First-principles data

## AlAgS2 (P3m1, trigonal), Bi atom occupying an Al lattice site, substitution level 1/9
HSE results
computed maximum gap around the Fermi energy: 2.218 eV
computed E<sub>gap</sub> (HOMO-LUMO): 2.218 eV
experiment: undoped AlAgS2 (I-42d): band gap = 3.19 eV (single crystal, 300 K, thermoreflectance)

## Mg<sub>4</sub>IrCu (P4/mmm), (110) face, film thickness 9.1 Å
HSE03 results
remark: doubtful: it includes the strain energy of another functional's geometry
surface formation energy: 1.26 J m⁻²

## SrAsH (P2<sub>1</sub>/m), (110) face, film thickness 12.6 Å
BEEF-vdW results
ionization energy: 3.88 eV

## FeCoAl<sub>2</sub> (Fm-3m), (110) face, film thickness 10.0 Å
GGA-PBEsol results
net spin moment: 0.28 Bohr magnetons per atom

## HfSnS2 (R-3m), (10-10) surface, 10.0 Å film
r²SCAN+SOC results
remark: doubtful
electronic DOS in a window of about ±0.2 eV centered on the Fermi energy: 0.314 states/eV per atom

## layered LiMoO<sub>2</sub> (R-3m)
r²SCAN results
E<sub>form</sub>: -2.00 eV atom⁻¹

## NaCuZrTe<sub>3</sub> (Pnma), Bi<sub>Te</sub> defect (next to 2 Na and 3 Zr), 1 in every 24 substituted
HSE results
computed E<sub>gap</sub> (HOMO-LUMO): 0.000 eV

## gamma′-TaCo<sub>3</sub>, W<sub>Ta</sub> defect, 25% W doping
MGGAC results
electronic DOS in a window of about ±0.4 eV centered on the Fermi energy: 0.699 states/eV per atom

## Au3TaS4 (P-43m)
HSE results
ρ: 7.051 g/cm3
nearest-neighbor distance averaged over all atoms: 2.402 Å
unit-cell parameter a: 5.963 Å
average distance d<sub>avg</sub> from S to the 4 nearest atoms: 2.467 Å

## Rb<sub>2</sub>CuCl<sub>2</sub>Br<sub>2</sub> (Cmce), (001) face, film thickness 10.7 Å
LDA+U results
highest spin magnetic moment among all atomic sites: 0.479 μB

## CaCuSb (P63/mmc), (11-20) surface, 4.4 Å film
HSE03+SOC results
computed minimum direct energy gap: 1.430 eV

## Li<sub>4</sub>UO<sub>5</sub> (I4/m), (110) face, film thickness 9.5 Å
r²SCAN+SOC results
ionization energy: 5.36 eV

## Zr<sub>4</sub>InC<sub>2</sub>Se (P-6m2), Hf<sub>Zr</sub> defect (site 2 of 2), 1 in every 16 substituted
HSE results
electronic DOS in a window of about ±0.4 eV centered on the Fermi energy: 0.183 states/eV per atom

## MnFe<sub>3</sub> (P6<sub>3</sub>/mmc), Ru<sub>Fe</sub> defect, 1 in every 18 substituted
AM05 results
remark: doubtful: it includes the strain energy of another functional's geometry
substitution energy E<sub>sub</sub>: 0.31 eV

## IrNiSe<sub>4</sub> (C2/m), Cl<sub>Se</sub> defect (next to 2 Ir and 1 Ni), 1 in every 24 substituted
r²SCAN+D3(BJ) results
substitution energy E<sub>sub</sub>: -0.47 eV

## YCuIn<sub>5</sub> (P4/mmm), Cu<sub>In</sub><sup>0</sup> defect (12-fold site), pure-element reservoirs, 28-atom supercell
HSE results
remark: doubtful: it includes the strain energy of another functional's geometry
formation energy: 0.30 eV

## NaHoS2 (R-3m), (10-10) surface, 4.5 Å film
r²SCAN results
remark: not the ground state; doubtful: the cell isn't fully relaxed
electron work function: 4.42 eV

## Pd<sub>4</sub>Ag<sub>2</sub>Hg (Immm)
r²SCAN+SOC results
electronic DOS in a window of about ±0.4 eV centered on the Fermi energy: 0.662 states/eV per atom

## Hf2TiN3 (P21/m), S substituting for N (next to 5 Hf and 1 Ti), 1 in 12
MS-PBEl results
remark: doubtful: it includes the strain energy of another functional's geometry
substitution energy E<sub>sub</sub>: 2.95 eV

## CaMgSc<sub>4</sub>O<sub>8</sub> (R3m), Ba<sub>Ca</sub> defect, 1 in every 4 substituted
r²SCAN results
computed maximum gap around the Fermi energy: 3.954 eV
computed E<sub>gap</sub> (HOMO-LUMO): 3.954 eV

## Mg<sub>2</sub>Cd<sub>3</sub>HgTe<sub>6</sub> (P-4m2), In<sub>Mg</sub> defect, 1 in every 8 substituted
GGA-PBEsol results
remark: doubtful
substitution energy E<sub>sub</sub>: 1.58 eV

## ordered Ta<sub>1.5</sub>Nb<sub>0.5</sub>Mo (P4/mmm)
r²SCAN+SOC results
electronic DOS in a window of about ±0.2 eV centered on the Fermi energy: 0.931 states/eV per atom

## TiPdAl (P6<sub>3</sub>/mmc), (10-10) face, film thickness 3.8 Å
HSE results
remark: doubtful: it includes the strain energy of another functional's geometry
surface formation energy: 2.01 J m⁻²

## Hf<sub>2</sub>Zr<sub>3</sub>S<sub>7</sub>Se<sub>3</sub> (Cm)
HSE06+D3 results
cell volume per atom: 23.9 Å^3/atom